Simulation summary

With MACE-MPA-0 (machine-learned potential), we obtain for Ti2Ni2Zn3 (C2/m) a bulk modulus of 113 GPa.
Calculations on CaCdOS (P63mc) with SCAN yield a volume of 19.5 Å³/atom.
With GW (G0W0@HSE06), we obtain for rhombohedral perovskite BiAlO3 ((10-10)-plane biaxial strain: +1%) (remark: doubtful: the step to a band edge, which was taken from another method's bands, may not hold here) a computed band gap of 4.35 eV.
With DFT-HSE06, we obtain for Cs2InBiI6 (R3) a computed smallest direct gap of 1.308 eV and a hole mass (harmonic mean over directions) of 0.126 m_e.
Calculations on GeS2 (P21/c) with evGW@r2SCAN yield a computed smallest direct gap of 4.166 eV.
With SevenNet-0 (machine-learned potential), we obtain for Ga4P3F3 (Cm) a lowest optical phonon at the zone centre (negative if imaginary) of 61.57 cm⁻¹.
With DFT-PBEsol, we obtain for InSb (Cmcm) a density of states within about 0.4 eV of the Fermi level of 0.379 states/eV per atom and an energy relative to the C2/m structure of -90.53 meV/atom.
With r2SCAN+rVV10, we obtain for C6H2F4 (P21/c) (under 6 GPa) a volume of 8.6 Å³/atom. As measured, C6H2F4 (P21/c) at ambient pressure has a volume of 11.81 Å³/atom (173 K, diffraction).
Calculations on Co4CuIn3 (P3m1) with DFT-PBEsol yield a volume of 14.5 Å³/atom.
Calculations on MgTiCdGa (Pmmm) ((010)-plane biaxial strain: -1%) with vdW-DF2 yield a volume of 19.1 Å³/atom.
With vdW-DF3-opt1, we obtain for Tl2TeCl4I2 (I4/m) an elastic constant C33 of 38.40 GPa, an elastic constant C44 of 9.10 GPa, a Poisson's ratio (Hill average) of 0.308, a longitudinal speed of sound in a polycrystal of 2.339 km/s, a transverse speed of sound in a polycrystal of 1.231 km/s and an elastic Debye temperature of 130.0 K.
With MS-B86bl, we obtain for Ti2Ge (I4/mcm) a formation energy of -0.63 eV/atom.
Calculations on Sr4Sb2S (I4/mmm) with DFT-r2SCAN yield a computed smallest direct gap of 1.420 eV.
With HSE12s, we obtain for ZrMn6GaSn5 (P-6m2) a volume of 20.4 Å³/atom.
With PET-OMat-S (machine-learned potential), we obtain for ScRh4In3 (Pmmm) (remark: without LO-TO splitting) a highest zone-center phonon of 233 cm-1.
With r2SCAN+rVV10, we obtain for InAlS2 (Ima2) a computed band gap of 1.28 eV.
Calculations on SrY3Mg4 (P4/mmm) (on the lattice of SrCa3Mg4) with PBEsol+U yield a density of states within about 0.2 eV of the Fermi level of 1.239 states/eV per atom.
With DFT-PBEsol, we obtain for AlGaSSe2 (Imm2) an energy relative to the Pmm2 order of 0.303 meV/atom.
Calculations on a 2D sheet of WSeTe with r2SCAN+rVV10 yield a mean distance to the nearest neighbour of 2.610 Å, a height between the outermost atoms of 10.96 Å, a lattice constant a of 3.394 Å and a mean distance from the W site to its 6 nearest neighbours of 2.645 Å.
With DFT-r2SCAN, we obtain for Ti8Co (I4/mmm) (under 12 GPa) a volume of 14.8 Å³/atom.
With PET-OMAD-S (machine-learned potential), we obtain for Ti3TaNb2GeSi2 (Imm2) a volume of 15.7 Å³/atom.
With DFT (LDA), we obtain for C34H44 (P-1) a computed smallest direct gap of 1.510 eV.
With r2SCAN0, we obtain for SiH4 (C2/c) (under 2 GPa) a computed band gap of 7.50 eV.
Calculations on Ca3PdCu (P21/m) with DFT-PBEsol yield a computed band gap of 0.00 eV.